Formula & Space group & Method & Elastic Debye temperature θ$_D$ [K] & expt. \\
\hline
Zn$_2$ScSi & P4/mmm, No. 123 & GGA-PBEsol & 474.0 & - \\
ordered Ge$_{0.25}$Si$_{0.75}$ & P$\bar{3}$m1, No. 164 & GGA-PBEsol & 518.3 & - \\
Cs2CaI4 & I4/mmm & GGA-PBEsol & 103.8 & - \\
GaAlPAs & R3m & r²SCAN & 424.8 & - \\
ScCsO$_2$ & R$\bar{3}$m, No. 166 & GGA-PBEsol & 426.6 & - \\
PdHfSc$_2$ & P4/mmm, No. 123 & GGA-PBEsol & 286.6 & - \\
BeKSb & P$\bar{6}$m2, No. 187 & AM05 & 283.0 & - \\
Sn$_2$CSi$_5$ & Cmm2, No. 35 & PET-OMAD-S (machine-learned potential) & 407.4 & - \\
PdPt$_2$Ir & P4/mmm, No. 123 & GGA-PBEsol & 300.6 & - \\
SnCsP & R3m, No. 160 & GGA-PBEsol & 200.3 & - \\
Zn$_7$Se$_6$Te & Imm2, No. 44 & GGA-PBEsol & 265.3 & - \\
ZrSc$_2$Al & P4/mmm, No. 123 & GGA-PBEsol & 399.1 & - \\
AlPd$_2$Hf & P6$_3$/mmc, No. 194 & PET-OMAD-S (machine-learned potential) & 302.7 & AlPd2Hf (Fm-3m): Debye temperature 182 K (polycrystal, calorimetric, T³ term of the low-temperature heat capacity) \\
PbTlYI$_6$ & P312, No. 149 & GGA-PBEsol & 86.07 & - \\
Cd4SSe2Te & Cm & SevenNet-0 (machine-learned potential) & 162.7 & - \\
GaInZn$_4$Au$_2$La$_2$ & C222, No. 21 & SevenNet-0 (machine-learned potential) & 155.0 & - \\
ordered Sc$_{0.8}$In$_{0.2}$N & I4/m, No. 87 & GGA-PBEsol & 756.7 & - \\
VHfSi$_2$O$_7$ & C2, No. 5 & GGA-PBEsol & 532.1 & - \\
Zn$_4$BeSe$_4$Te & Cm, No. 8 & GGA-PBEsol & 283.4 & - \\
HgRh$_2$Nb & I4/mmm, No. 139 & GGA-PBEsol & 342.4 & - \\
TlIn$_2$Hf & I$\bar{4}$m2, No. 119 & HSE & 226.6 & - \\
Ti$_2$Hg$_3$Cs$_2$S$_8$ & P$\bar{1}$, No. 2 & GGA-PBEsol & 142.7 & - \\
ZnCaSe$_2$ & R$\bar{3}$m, No. 166 & SG4 & 270.9 & - \\
GaRb$_4$I$_5$ & I4, No. 79 & GGA-PBEsol & 110.0 & - \\
Al$_3$Ga$_2$O$_8$ & C2/m, No. 12 & GGA-PBEsol & 654.1 & - \\
InCuSc & P6$_3$/mmc, No. 194 & HSE & 346.6 & - \\
Ga$_2$InSb$_3$ & Cmc2$_1$, No. 36 & PET-MAD-S 1.6 (machine-learned potential) & 228.4 & - \\
SnIn$_2$Sr$_3$Ge & Imm2, No. 44 & HSE & 232.8 & - \\
NiNb & P4/mmm, No. 123 & DFT-LDA & 336.5 & - \\
Zn$_5$BeSe$_6$ & P3m1, No. 156 & GGA-PBEsol & 287.3 & - \\
Na2CaSnSTe3 & Cm & r²SCAN & 122.4 & - \\
Ca$_4$N$_2$ClI & P$\bar{6}$m2, No. 187 & GGA-PBEsol & 394.8 & - \\